Simulation summary

MGGAC run on InAl2S3 (space group #12) finished: computed band gap = 2.19 eV
PET-OMAD-S+D3(BJ) (machine-learned potential) run on CaSbAsO6 (space group #149) finished: lowest zone-centre optic mode frequency (negative when imaginary) = 150.8 cm^-1, Tr(κL)/3 at 300 K = 10.81 W m⁻¹ K⁻¹, lattice contribution to the thermal conductivity normal to the c axis at 300 K = 13.38 W m⁻¹ K⁻¹, lattice thermal conductivity in the c direction at 300 K = 5.675 W m⁻¹ K⁻¹, orientation-averaged phonon thermal conductivity at 300 K for isotopically pure material = 10.90 W m⁻¹ K⁻¹
PET-OMat-S+D3(BJ) (machine-learned potential) run on CuGaSeTe (space group #24) finished: average volume per atom = 24.3 Å3/atom
DFT-r2SCAN run on SnSi2Ge3 (space group #8), -2% biaxial strain parallel to (001) (remark: without LO-TO splitting) finished: highest phonon wavenumber at q = 0 (without LO–TO splitting) = 483 cm^-1
DFT-HSE06 run on MgV4InN2 (space group #187) (remark: doubtful: it includes the strain energy of another functional's geometry) finished: formation enthalpy = -0.61 eV/atom
DFT-r2SCAN run on NiZrF6 (space group #148) finished: average volume per atom = 15.9 Å3/atom
DFT-PBEsol run on SrCuSeF (space group P4/nmm), +1% uniaxial strain along [110] finished: lowest zone-centre optic mode frequency (negative when imaginary) = 43.83 cm^-1
BEEF-vdW run on BiSAt (space group #11) finished: average volume per atom = 40.8 Å3/atom
DFT-r2SCAN run on Sn2PtS3Se3 (space group #8) finished: average electron effective mass = 0.78 m_e
SevenNet-0 (machine-learned potential) run on Ir5Ni (space group P4/mmm) (remark: without LO-TO splitting) finished: highest phonon wavenumber at q = 0 (without LO–TO splitting) = 164 cm^-1
DFT-PBEsol run on Fe5Si (space group #65) (remark: doubtful: it relaxed to a cell whose proportions differ from the given one's by over 8%) finished: polycrystalline P-wave velocity = 6.993 km/s, polycrystalline shear wave velocity = 3.781 km/s, Debye temperature from elastic wave velocities = 572.2 K
DFT-r2SCAN run on monoclinic Ag2CO3 finished: cell parameter a = 3.180 Å, b-axis length = 9.643 Å, cell parameter along the c axis = 4.903 Å, crystallographic density Dx = 6.103 g/cm3, average nearest-neighbor distance = 1.597 Å, angle between the a and c axes of the conventional cell = 93.59 degrees; vs experiment: a = 4.852, b = 9.549, c = 3.254 Å (295 K, synchrotron X-ray powder diffraction, on the paper's own axes), density 6077 kg/m³ (298 K)
rev-vdW-DF2 run on Mg5CdIr4Ag2 (space group #139) (remark: doubtful: it includes the strain energy of another functional's geometry) finished: mixing energy relative to Mg3Ir2Ag and Cd3Ir2Ag in the P4/mmm structure = 17.98 meV/atom
vdW-DF run on Pb2ClF5 (space group #107) (remark: doubtful: it relaxed to a cell whose proportions differ from the given one's by over 8%) finished: computed band gap = 1.87 eV
PET-MAD-S 1.6 (machine-learned potential) run on Ra2YPO6 (space group Fm-3m) finished: lowest zone-centre optic mode frequency (negative when imaginary) = 115.8 cm^-1
DFT-PBEsol run on CsNa2Bi (space group Fm-3m) finished: average volume per atom = 33.5 Å3/atom